Calculated properties

Task: estimate the r²SCAN+U result for Cs4Mn3V4O15 (C2/m).
Answer: atomic volume 18.9 Å^3/atom

In experiments on V2O5 (Pmmn), the volume is 12.80 Å³/atom (292 K, diffraction).
Task: estimate the r2SCAN meta-GGA result for vanadium pentoxide (Fdd2).
Answer: atomic volume 18.1 Å^3/atom